Computed values

Formula	Space group	System	Functional	Result	experiment
Hg2Ge2SeS	P2_1/m	(2+2) SL	GGA-PBEsol	crystal density 8.046 g cm⁻³; mean NN distance 2.583 Å; lattice parameter along the a axis 6.930 Å; b-axis length 5.520 Å; c-axis lattice parameter 7.414 Å; lattice parameter β (conventional cell) 106.9 degrees	-
CuCo2Sn	P4/mmm	-	GGA-PBEsol	crystal density 9.855 g cm⁻³; mean NN distance 2.588 Å; lattice parameter along the a axis 3.784 Å; c-axis lattice parameter 3.531 Å; average distance between Cu and its 14 nearest neighbours 2.748 Å	-
CaHgGe	P63/mmc	-	r2SCAN meta-GGA	crystal density 7.107 g cm⁻³; mean NN distance 2.854 Å; lattice parameter along the a axis 4.531 Å; c-axis lattice parameter 8.235 Å; average distance between Ca and its 12 nearest neighbours 3.329 Å	-
Ni4In3Sn3	P2/m	(1+1) SL	r2SCAN meta-GGA	crystal density 8.693 g cm⁻³; mean NN distance 2.641 Å; lattice parameter along the a axis 5.275 Å; b-axis length 4.415 Å; c-axis lattice parameter 7.671 Å; lattice parameter β (conventional cell) 90.07 degrees	-
Pd3Pt3Cu4	P2/m	(1+1) SL	r2SCAN meta-GGA	crystal density 13.93 g cm⁻³; mean NN distance 2.583 Å; lattice parameter along the a axis 4.704 Å; b-axis length 2.709 Å; c-axis lattice parameter 10.97 Å; lattice parameter β (conventional cell) 98.71 degrees	-
ZrNiGe	Pnma	-	r2SCAN meta-GGA	crystal density 7.928 g cm⁻³; mean NN distance 2.520 Å; lattice parameter along the a axis 6.561 Å; b-axis length 3.878 Å; c-axis lattice parameter 7.329 Å; average distance between Ni and its 4 nearest neighbours 2.450 Å	a = 6.553, b = 3.883, c = 7.36 Å (quoted from experiment, on the paper's own axes)
Cu2CdGeSe2S2	Fmm2	1 + 1 superlattice	HSE06 hybrid DFT	crystal density 5.123 g cm⁻³; mean NN distance 2.339 Å; lattice parameter along the a axis 7.956 Å; b-axis length 8.020 Å; c-axis lattice parameter 10.86 Å; average distance between Se and its 4 nearest neighbours 2.475 Å	-
KGdSeS	P2/m	-	GGA-PBEsol	crystal density 4.691 g cm⁻³; mean NN distance 2.899 Å; lattice parameter along the a axis 7.129 Å; b-axis length 4.117 Å; c-axis lattice parameter 7.787 Å; lattice parameter β (conventional cell) 107.8 degrees	-
VMoWSi3C6	P3m1	2 + 2 superlattice	r2SCAN meta-GGA	crystal density 5.929 g cm⁻³; mean NN distance 1.917 Å; lattice parameter along the a axis 3.104 Å; c-axis lattice parameter 32.70 Å; average distance between Mo and its 4 nearest neighbours 2.044 Å; average distance between W and its 4 nearest neighbours 2.050 Å	-
rock-salt magnesium telluride	-	-	r2SCAN meta-GGA	crystal density 4.804 g cm⁻³; mean NN distance 2.972 Å; lattice parameter along the a axis 5.944 Å; average distance between Mg and its 6 nearest neighbours 2.972 Å	MgTe (wurtzite, P63mc): density 3.86 g/cm³ (calculated density)
Cu2Zn2Ge	P-3m1	-	r2SCAN meta-GGA	crystal density 7.609 g cm⁻³; mean NN distance 2.452 Å; lattice parameter along the a axis 4.061 Å; c-axis lattice parameter 5.050 Å; average distance between Cu and its 11 nearest neighbours 2.591 Å	-
LaAmI6	P-6	(1+1) SL	GGA-PBEsol	crystal density 6.405 g cm⁻³; mean NN distance 3.231 Å; lattice parameter along the a axis 8.706 Å; c-axis lattice parameter 4.516 Å; average distance between Am and its 9 nearest neighbours 3.292 Å; average distance between La and its 9 nearest neighbours 3.316 Å	-
Ti6GeSb	Amm2	1 + 1 superlattice	r2SCAN meta-GGA	crystal density 5.945 g cm⁻³; mean NN distance 2.729 Å; lattice parameter along the a axis 4.652 Å; b-axis length 5.521 Å; c-axis lattice parameter 10.48 Å; average distance between Sb and its 12 nearest neighbours 2.890 Å	-
ordered HgSe0.5S0.5	P-4m2	(1+1) SL	GGA-PBEsol	crystal density 7.809 g cm⁻³; mean NN distance 2.585 Å; lattice parameter along the a axis 4.253 Å; c-axis lattice parameter 6.021 Å; average distance between Se and its 4 nearest neighbours 2.649 Å; average distance between S and its 4 nearest neighbours 2.563 Å	-
Rb2Zn2AsP	P-3m1	(2+2) SL	GGA-PBEsol	crystal density 4.232 g cm⁻³; mean NN distance 2.790 Å; lattice parameter along the a axis 4.143 Å; c-axis lattice parameter 21.52 Å; average distance between P and its 3 nearest neighbours 2.392 Å; average distance between As and its 3 nearest neighbours 2.392 Å	-
ZnGa2Se2S2	P-42m	(2+2) SL	HSE06 hybrid DFT	crystal density 4.495 g cm⁻³; mean NN distance 2.362 Å; lattice parameter along the a axis 5.337 Å; c-axis lattice parameter 11.07 Å; average distance between Se and its 3 nearest neighbours 2.426 Å; average distance between S and its 3 nearest neighbours 2.329 Å	-